First-principles data

According to PBEsol, a substitutional aluminum impurity at the copper site in RaCuB2O5 (space group C2) (x_Al = 20%) has a net spin moment of the cell of 3 μB and a largest spin moment on one atom of 0.524 μB.

According to r²SCAN+rVV10, a neutral antimony vacancy in Cs3Rb2CuSb2 (space group R-3m) (32-site supercell) has a computed widest gap near the Fermi level of 0.494 eV and a computed gap between filled and empty levels of 0.201 eV.

At the PBEsol level, Cu substituting for Zn in Sc2RuZn4 (space group P4/nmm) (1 in 16) shows a substitution energy of 0.4 eV.

At the HSE06 level, a (010) film of Cs2HOCl (about 9 Å thick (on the ordered crystal's own axes)) shows an electron affinity of 1.0 eV.

At the PBEsol level, the (001) BaMg2Au surface (space group Cmcm) (film thickness 8.4 Å) shows a surface energy of 0.7 J/m².

According to MACE-MPA-0 (machine-learned potential), NiAl12 (space group Im-3) has a lowest optical phonon at the zone centre (negative if imaginary) of 105.3 cm⁻¹.

According to r2SCAN, RuCu4Au4 (space group I4/mmm) has a net magnetic moment of 0.2 μB per atom.

According to vdW-DF-cx, LuBiO2 (space group R-3m) has a lowest optical phonon at the zone centre (negative if imaginary) of 49.24 cm⁻¹.

At the PET-OMat-S (machine-learned potential) level, Rh5PtNi2 (space group Cm) shows a formation energy of 0.0 eV per atom.

According to r2SCAN, As substituting for S (next to 2 Mo and 1 W) in a sheet of WMoS2Se2 (1 in 12) (remark: doubtful) has a work function of 5.4 eV.

According to PBEsol, a neutral zirconium antisite on the palladium site (site 1 of 5) in ZrTi3Pd12 (space group P4/mmm) (32-site supercell) has a density of states within about 0.4 eV of the Fermi level of 0.456 states/eV per atom.

According to PET-OMat-S (machine-learned potential), rock salt thorium monocarbide has a formation energy of -0.3 eV per atom. Experimentally, ThC (Fm-3m) has a formation enthalpy of -123.8 kJ/mol (298 K, standard enthalpy of formation).

At the PET-OMAD-S (machine-learned potential) level, a substitutional carbon impurity at the phosphorus site (next to 3 Al and 1 In) in In5AlP2As4 (space group P3m1) (on 1 of 8 sublattice sites) shows a substitution energy of 3.2 eV.

According to r2SCAN, the (11-20) Pt3Ni4 surface (space group R-3m) (film thickness 5.3 Å) has a work function of 4.9 eV.

According to BEEF-vdW, VPd (space group P4/nmm) has a formation energy of -0.2 eV per atom.

At the PBEsol level, Hg substituting for Na in CsKNa2Te2 (space group C2/m) (1 in 8) shows a lattice constant a of 9.246 Å, a lattice constant b of 5.339 Å, a lattice constant c of 8.843 Å, a mean distance from the doped site to its 7 nearest neighbours of 3.329 Å and a change in volume per atom of 0.029 %.

According to AM05, MnAgCuAl (space group F-43m) (remark: doubtful) has a density of states within about 0.4 eV of the Fermi level of 0.347 states/eV per atom and a spin polarisation near the Fermi level of -22.06 %.

According to r2SCAN, the (010) surface of barium manganese fluoride (BaMnF4) (space group Cmc21) (film thickness 15.1 Å) (remark: not the ground state) has an electron affinity of 1.6 eV.

According to r2SCAN, the (001) MgFeF4 surface (space group C2/c) (film thickness 7.1 Å) has a mean distance to the nearest neighbour of 1.949 Å, a distance between the film's outermost nuclei of 6.955 Å and a shortest distance between two atoms of 1.904 Å.

According to optPBE-vdW, a substitutional magnesium impurity at the copper site in distrontium cuprate (Sr2CuO3) (space group Immm) (on 1 of 5 sublattice sites) has a density of states within about 0.4 eV of the Fermi level of 0.133 states/eV per atom.

At the GAM level, a neutral aluminum antisite on the copper site (site 2 of 2) in Ag3Cu2Al (space group P3m1) (24-atom cell, chemical potentials of the pure elements) (remark: doubtful: it includes the strain energy of another functional's geometry) shows a formation energy of -0.4 eV.

At the PBEsol level, a neutral barium vacancy (next to 8 Ba) in Ba5Ca (space group P4/mmm) (24-atom supercell, Ca-rich conditions) shows a formation energy of 1.1 eV.

At the PET-OMat-S (machine-learned potential) level, the (11-20) surface of HfCu2 (space group P6/mmm) (8.4 Å film) shows a surface energy of 1.8 J/m².

According to GAM, the (010) Ni3Sn2Sb2 surface (space group Cm) (film thickness 8.1 Å) has a computed band gap of 0.0 eV.

At the PBEsol level, Co substituting for Pd (8-fold site) in Ti3Pd4 (space group R-3) (1 in 16) shows a density of states within about 0.4 eV of the Fermi level of 1.077 states/eV per atom.

According to PBEsol, the (110) surface of UCo (space group I213) (8.8 Å film) has a mean distance to the nearest neighbour of 2.541 Å, a distance between the film's outermost nuclei of 7.027 Å and a shortest distance between two atoms of 2.520 Å.

At the r2SCAN level, a neutral hydrogen interstitial in ScBiS2 (space group P1) (32-atom cell, chemical potentials of the pure elements) (remark: doubtful: a reported test of magnetic order or of stability may not show what is said of it) shows a formation energy of 0.4 eV.

At the optB88-vdW level, Cd2HgTe3 (space group Pmn21) shows a computed smallest direct gap of 0.152 eV.

According to LDA, a substitutional carbon impurity at the nitrogen site (site 1 of 6) in Ga2B5N6P (space group R3m) (x_C = 16.7%) has a density of states within about 0.4 eV of the Fermi level of 0.119 states/eV per atom.

At the LDA level, the (010) MgZn2S3 surface (space group Imm2) (film thickness 11.6 Å) shows an electron affinity of 4.2 eV.

At the HSE06 level, a substitutional nickel impurity at the gold site in CaAu2Al (space group P63/mmc) (x_Ni = 6.25%) shows a density of states within about 0.4 eV of the Fermi level of 0.321 states/eV per atom.

According to r²SCAN+rVV10, a neutral Ba vacancy (next to 2 Ba, 6 Ca and 4 Sr) in Ba3Sr3Ca8 (space group P-1) (28-atom cell) has a density of states within about 0.4 eV of the Fermi level of 1.271 states/eV per atom.